Q: What does r²SCAN give for PrLuAgZn (space group P4mm)?
A: The mean Fermi velocity ⟨v_F⟩ is 1.650 10⁵ m/s.

Q: What does optB88-vdW give for HfZrN2 (space group P-6m2) (-2.25% uniaxial strain along [1-100]) (remark: doubtful)?
A: The mean Fermi velocity ⟨v_F⟩ is 4.782 10⁵ m/s.

Task: estimate the GGA-PBE result for HfN (space group P63/mmc) ((0001) in-plane biaxial strain of -0.5%) (remark: doubtful).
Answer: mean Fermi velocity ⟨v_F⟩ 4.819 10⁵ m/s

Q: What does GGA-PBE give for NaGe (space group Fd-3m)?
A: The mean Fermi velocity ⟨v_F⟩ is 6.308 10⁵ m/s, the direction-averaged ω_p is 4.591 eV and the direction-averaged resistivity scaling figure of merit (ρ_0λ) is 17.04 10⁻¹⁶ Ω m².

Task: estimate the LDA result for NiAg (space group Cmmm).
Answer: mean Fermi velocity ⟨v_F⟩ 3.004 10⁵ m/s and highest spin moment of any atom 0.119 Bohr magnetons

Q: What does GGA-PBEsol give for Co2FeSi (space group Fm-3m)?
A: The mean Fermi velocity ⟨v_F⟩ is 2.794 10⁵ m/s and the highest spin moment of any atom is 2.753 Bohr magnetons.
Experiment gives it an ordered moment of 2.6 μB (L2_1 full Heusler, for Fe, 300 K, XMCD at L2).

Q: What does GGA-PBE give for CoNiSnSi (space group P4mm) ((001) in-plane biaxial strain of -1%)?
A: The mean Fermi velocity ⟨v_F⟩ is 3.199 10⁵ m/s.

Task: estimate the LDA result for MnS (space group P63/mmc).
Answer: mean Fermi velocity ⟨v_F⟩ 2.913 10⁵ m/s and highest spin moment of any atom 3.303 Bohr magnetons
Experiment gives MnS (α, Fm-3m) an ordered moment of 5 μB (for Mn, low temperature, neutron diffraction).

Q: What does PW91 give for IrAgCu (space group P3m1) (remark: doubtful)?
A: The mean Fermi velocity ⟨v_F⟩ is 3.865 10⁵ m/s.

Task: estimate the LAK result for CdPbBi2 (space group P-4m2).
Answer: mean Fermi velocity ⟨v_F⟩ 6.250 10⁵ m/s

Q: What does GGA-PBE give for TiNb3 (space group P2/m) (on the lattice of HfNb3) (remark: doubtful)?
A: The mean Fermi velocity ⟨v_F⟩ is 2.989 10⁵ m/s.

Q: What does r²SCAN give for Ge (space group P63/mmc) (remark: doubtful)?
A: The mean Fermi velocity ⟨v_F⟩ is 13.06 10⁵ m/s.

Q: What does TPSS give for B2 MnPd (space group Pm-3m) (remark: not the ground state; doubtful)?
A: The mean Fermi velocity ⟨v_F⟩ is 5.467 10⁵ m/s.

Task: estimate the r²SCAN result for SiNi3 (space group Pm-3m) (on the lattice of PtNi3).
Answer: mean Fermi velocity ⟨v_F⟩ 1.678 10⁵ m/s and highest spin moment of any atom 0.068 Bohr magnetons

Q: What does PBEsol+SOC give for rocksalt InP (remark: doubtful)?
A: The mean Fermi velocity ⟨v_F⟩ is 7.336 10⁵ m/s.

Q: What does LDA give for GeSe2 (space group P-3m1) (cell parameters taken from TiSe2) (remark: doubtful)?
A: The mean Fermi velocity ⟨v_F⟩ is 4.507 10⁵ m/s.

Task: estimate the GGA-PBEsol result for ZnCuO2 (space group P4mm) (cell parameters taken from ZnSnO2).
Answer: mean Fermi velocity ⟨v_F⟩ 4.953 10⁵ m/s

Task: estimate the LDA result for HfMoN2 (space group P-3m1).
Answer: mean Fermi velocity ⟨v_F⟩ 3.887 10⁵ m/s

Q: What does LDA give for L10 NiCu?
A: The mean Fermi velocity ⟨v_F⟩ is 2.959 10⁵ m/s.

Q: What does LDA give for SnGaGe2 (space group Pmm2) (cell parameters taken from SnSiGe2)?
A: The mean Fermi velocity ⟨v_F⟩ is 9.001 10⁵ m/s.

Q: What does GGA-PBEsol give for PtZn (space group P63/mmc)?
A: The mean Fermi velocity ⟨v_F⟩ is 5.420 10⁵ m/s.

Q: What does GGA-PBEsol give for InWO2 (space group R-3m) (remark: doubtful)?
A: The mean Fermi velocity ⟨v_F⟩ is 6.530 10⁵ m/s.

Task: estimate the revPBE result for CeS (space group Fm-3m) (cell parameters taken from LaS).
Answer: mean Fermi velocity ⟨v_F⟩ 1.025 10⁵ m/s and highest spin moment of any atom 0.865 Bohr magnetons
Experimentally, unstrained CeS (Fm-3m) has an ordered moment of 0.57 μB (for Ce, at a low temperature).

Q: What does LDA give for Ti2PtCu (space group P4/mmm) (remark: doubtful)?
A: The mean Fermi velocity ⟨v_F⟩ is 2.460 10⁵ m/s.

Task: estimate the LDA result for NiAl2 (space group P-3m1) (remark: doubtful).
Answer: mean Fermi velocity ⟨v_F⟩ 5.807 10⁵ m/s

Q: What does GGA-PBEsol give for Fe2CoNi (space group Cmmm)?
A: The mean Fermi velocity ⟨v_F⟩ is 3.025 10⁵ m/s and the highest spin moment of any atom is 2.580 Bohr magnetons.

Q: What does GGA-PBEsol give for Y2CoAg (space group P4/mmm)?
A: The mean Fermi velocity ⟨v_F⟩ is 4.058 10⁵ m/s, the spin polarization near the Fermi level is -2.05 % and the highest spin moment of any atom is 0.652 Bohr magnetons.

Task: estimate the rSCAN result for FeTi (space group Pm-3m).
Answer: mean Fermi velocity ⟨v_F⟩ 5.470 10⁵ m/s

Task: estimate the revPBE result for GaBNSb (space group Pmm2) (under 1.5 GPa) (remark: doubtful).
Answer: mean Fermi velocity ⟨v_F⟩ 7.735 10⁵ m/s

Q: What does LDA give for TaCrC2 (space group R-3m) (cell parameters taken from TaWC2)?
A: The mean Fermi velocity ⟨v_F⟩ is 2.921 10⁵ m/s, the spin polarization near the Fermi level is 39.62 % and the highest spin moment of any atom is 1.621 Bohr magnetons.

Task: estimate the GGA-PBE result for InSbNAs (space group P3m1) (cell parameters taken from InGaNAs) (remark: doubtful).
Answer: mean Fermi velocity ⟨v_F⟩ 5.343 10⁵ m/s

Task: estimate the GGA-PBEsol result for L12-ordered Cu3Ag ((001) in-plane biaxial strain of +1%) (remark: doubtful).
Answer: mean Fermi velocity ⟨v_F⟩ 8.557 10⁵ m/s